With DFT (PBE), we obtain for orthorhombic MnGeO4 (Cmmm) (-1% (001) biaxial strain) a lattice constant a of 6.242 Å, a lattice constant b of 6.284 Å, a lattice constant c of 2.910 Å, a density of 5.574 g/cm³, a mean distance to the nearest neighbour of 1.892 Å and a shortest distance from Ge to its first shell of neighbours of 1.892 Å.
Calculations on orthorhombic Al2Co2Bi2O9 (Pbam) with PBE+U yield a lattice constant a of 7.709 Å, a lattice constant b of 8.148 Å and a lattice constant c of 5.807 Å.
Calculations on monoclinic MnTlGe2O6 (C2/c) with PBE+U yield a lattice constant a of 11.28 Å, a lattice constant b of 9.331 Å, a lattice constant c of 5.472 Å and a β of the conventional cell of 106.7 °.
With DFT (PBE), we obtain for orthorhombic Sn2CdPb3Te6 (Amm2) a lattice constant a of 6.451 Å, a lattice constant b of 6.456 Å, a lattice constant c of 19.27 Å, a density of 7.189 g/cm³, a mean distance to the nearest neighbour of 3.141 Å and a shortest distance from Te to its first shell of neighbours of 3.027 Å.
With DFT (PBEsol), we obtain for trigonal ZnHgSSe (P3m1) a lattice constant a of 4.045 Å, a lattice constant c of 13.48 Å, a density of 6.556 g/cm³ and a mean distance to the nearest neighbour of 2.446 Å.
Calculations on rhombohedral HfLi8O6 (R-3) (at p = 6 GPa) with DFT (PBEsol) yield a lattice constant a of 5.345 Å, a lattice constant c of 15.10 Å, a density of 4.400 g/cm³, a mean distance to the nearest neighbour of 1.888 Å, a shortest distance from Li to its first shell of neighbours of 1.834 Å and a longest distance from Li to its first shell of neighbours of 2.561 Å.
Calculations on TaNb2AsP2 (Cm) (+1% uniaxial strain along [100]) with DFT (PBE) yield a lattice constant a of 12.15 Å, a lattice constant b of 3.370 Å, a lattice constant c of 10.14 Å, a density of 8.404 g/cm³, a mean distance to the nearest neighbour of 2.557 Å and a shortest distance from Ta to its first shell of neighbours of 2.551 Å.
With PBE+D3(BJ), we obtain for monoclinic Ti2Cd2P3Cl3 (C2/m) (at p = 4.5 GPa) a lattice constant a of 16.39 Å, a lattice constant b of 3.491 Å, a lattice constant c of 6.538 Å, a density of 4.656 g/cm³, a mean distance to the nearest neighbour of 2.458 Å and a shortest distance from P to its first shell of neighbours of 2.359 Å.
Calculations on tetragonal PbCsBr2Cl (P4/mmm) with DFT (r2SCAN) yield a lattice constant a of 5.955 Å, a lattice constant c of 5.659 Å, a density of 4.430 g/cm³, a mean distance to the nearest neighbour of 3.144 Å, a shortest distance from Cl to its first shell of neighbours of 2.829 Å and a longest distance from Cl to its first shell of neighbours of 2.829 Å.
Calculations on trigonal Zr3HfSe8 (P-3m1) (+1.6% (0001) biaxial strain) with PBE+D3(BJ) yield a lattice constant a of 7.588 Å, a lattice constant c of 6.007 Å, a density of 6.008 g/cm³, a mean distance to the nearest neighbour of 2.687 Å, a shortest distance from Hf to its first shell of neighbours of 2.681 Å and a longest distance from Hf to its first shell of neighbours of 2.681 Å.
Calculations on trigonal MoWCr2N4 (P3m1) (-2% (0001) biaxial strain) with DFT (PBE) yield a lattice constant a of 2.743 Å, a lattice constant c of 11.00 Å, a density of 10.18 g/cm³, a mean distance to the nearest neighbour of 2.071 Å, a shortest distance from W to its first shell of neighbours of 2.109 Å and a longest distance from W to its first shell of neighbours of 2.112 Å.
With r2SCAN+rVV10, we obtain for monoclinic PtHfSe4 (C2/m) (+1% (100) biaxial strain) a lattice constant a of 13.46 Å, a lattice constant b of 3.765 Å, a lattice constant c of 6.267 Å, a density of 7.907 g/cm³, a mean distance to the nearest neighbour of 2.572 Å and a shortest distance from Se to its first shell of neighbours of 2.549 Å.
Calculations on hexagonal lanthanum sesquioxide (+0.8% (0001) biaxial strain) with DFT (r2SCAN) yield a lattice constant a of 3.962 Å, a lattice constant c of 6.057 Å, a density of 6.569 g/cm³, a mean distance to the nearest neighbour of 2.448 Å, a shortest distance from La to its first shell of neighbours of 2.377 Å and a longest distance from La to its first shell of neighbours of 2.730 Å. When unstrained La2O3 (P-3m1) is measured, a = 3.938, c = 6.136 Å (298 K). When unstrained La2O3 (hexagonal, P-3m1) is measured, the density is 6.51 g/cm³ (X-ray).
With DFT (PBE), we obtain for δ-tungsten monocarbide (at p = 10 GPa) a lattice constant a of 2.896 Å, a lattice constant c of 2.829 Å, a density of 15.83 g/cm³, a mean distance to the nearest neighbour of 2.190 Å and a mean distance from the C site to its 6 nearest neighbours of 2.190 Å. As measured, WC (P-6m2) at ambient pressure has a density of 15.5 g/cm³ (ceramic, typical value). As measured, WC (hexagonal, P-6m2) at ambient pressure has a = 2.9, c = 2.83 Å.
With PBE+U, we obtain for orthorhombic VAuBa4O6 (Cmcm) a lattice constant a of 12.86 Å, a lattice constant b of 6.065 Å and a lattice constant c of 12.12 Å.
Calculations on monoclinic Ni4CoSi10 (C2/m) (-1% (001) biaxial strain) with DFT (PBEsol) yield a lattice constant a of 12.47 Å, a lattice constant b of 3.764 Å, a lattice constant c of 9.290 Å, a density of 4.996 g/cm³, a mean distance to the nearest neighbour of 2.299 Å and a shortest distance from Ni to its first shell of neighbours of 2.302 Å.
With DFT (r2SCAN), we obtain for tetragonal Al5CuNi4 (P4/m) a lattice constant a of 6.473 Å, a lattice constant c of 2.847 Å, a density of 6.029 g/cm³ and a mean distance to the nearest neighbour of 2.481 Å.
With rVV10, we obtain for CrBr2 (C2/m) (at 3 GPa) (remark: not the ground state) a lattice constant a of 6.906 Å, a lattice constant b of 3.627 Å, a lattice constant c of 5.849 Å, a density of 4.814 g/cm³ and a mean distance to the nearest neighbour of 2.541 Å. In the lab, CrBr2 (monoclinic ribbon-chain layered, distorted CdI2-type, C2/m) shows a = 7.129, b = 3.642, c = 6.258 Å (single crystal, 300 K, single-crystal XRD, on the paper's own axes). In the lab, CrBr2 (monoclinic, C2/m) at ambient pressure shows a density of 4.236 g/cm³ (298 K).
Calculations on orthorhombic Hg2Cd5SeTe6 (Imm2) (+1% (001) biaxial strain) with DFT (r2SCAN) yield a lattice constant a of 4.651 Å, a lattice constant b of 32.51 Å, a lattice constant c of 6.396 Å, a density of 6.209 g/cm³, a mean distance to the nearest neighbour of 2.793 Å and a shortest distance from Te to its first shell of neighbours of 2.832 Å.
Calculations on w-BN (P63mc) with DFT (PBE) yield a lattice constant a of 2.553 Å, a lattice constant c of 4.221 Å, a density of 3.460 g/cm³, a mean distance to the nearest neighbour of 1.566 Å, a shortest distance from N to its first shell of neighbours of 1.566 Å and a longest distance from N to its first shell of neighbours of 1.581 Å. In the lab, BN (P63mc) shows a = 2.55, c = 4.215 Å (wurtzite (B4), X-ray powder diffraction) and a density of 3.454 g/cm³ (w-BN (wurtzite)).
Calculations on GeC3 (P-4m2) with DFT (PBE) yield a lattice constant a of 2.861 Å, a lattice constant c of 4.254 Å, a density of 5.180 g/cm³ and a mean distance to the nearest neighbour of 1.729 Å.
Calculations on WMoS4 (R3m) with PBE+D3(BJ) yield a lattice constant a of 3.155 Å, a lattice constant c of 36.09 Å, a density of 6.535 g/cm³ and a mean distance to the nearest neighbour of 2.403 Å.
With DFT (PBEsol), we obtain for hexagonal Pt5La (P6/mmm) (-1.5% (0001) biaxial strain) a lattice constant a of 5.302 Å, a lattice constant c of 4.421 Å, a density of 17.19 g/cm³, a mean distance to the nearest neighbour of 2.732 Å, a shortest distance from Pt to its first shell of neighbours of 2.651 Å and a longest distance from Pt to its first shell of neighbours of 2.689 Å. In the lab, unstrained Pt5La (Cu5Ca type, P6/mmm) shows a = 5.386, c = 4.378 Å.
Calculations on PtNiGe2 (P21/m) (-0.5% biaxial strain in the (001) plane) with DFT (PBE) yield a lattice constant a of 5.492 Å, a lattice constant b of 3.624 Å, a lattice constant c of 6.143 Å, a density of 10.84 g/cm³, a mean distance to the nearest neighbour of 2.419 Å and a shortest distance from Ge to its first shell of neighbours of 2.355 Å.